First-principles data

crystal, symmetry, case, functional, remark, highest Γ-point phonon frequency [cm-1], experiment
Ba2ZrPbO6, P4/mmm, -, PBEsol, without LO-TO splitting, 692, -
AlMn2Sb, P21, -, MACE-MPA-0 (machine-learned potential), without LO-TO splitting, 298, -
wurtzite zinc telluride, -, pressurized to 6 GPa, PBEsol, without LO-TO splitting, 218, "ZnTe (zinc blende, F-43m) at ambient pressure: highest zone-centre phonon = 177 cm⁻¹ (single crystal, 300 K, off-resonance Raman)"
Ge3Si2Sn, I-4m2, "(001) biaxial strain, ε = -0.75%", GFN1-xTB (tight binding), without LO-TO splitting, 346, -
GaGe2SbTe5, P3m1, -, LDA, without LO-TO splitting, 175, -
Sn, P63/mmc, -, GFN1-xTB (tight binding), without LO-TO splitting, 220, "Sn (β-Sn, I41/amd): highest zone-centre phonon = 132.5 cm⁻¹ (Γ5 mode, neutron scattering)"
SSeW, -, "two-dimensional crystal, biaxially strained in plane by +0.8%", r2SCAN, without LO-TO splitting, 415, -
Al2LaLuO6, I-42m, pressurized to 3 GPa, SevenNet-0 (machine-learned potential), without LO-TO splitting, 754, -
tetragonal tungsten disilicide, -, "(100) biaxial strain, ε = -0.5%", PBEsol, without LO-TO splitting, 460, "WSi2 (I4/mmm): highest zone-centre phonon = 450 cm⁻¹ (film, Raman scattering)"
AlCu, P4/mmm, +2% biaxial strain in the (110) plane, PBE, without LO-TO splitting, 234, -
N2ScY, P4/mmm, -, LAK, without LO-TO splitting, 521, -
Al2GaIn2Sb5, R3m, -, PET-MAD-S 1.6 (machine-learned potential), without LO-TO splitting, 317, -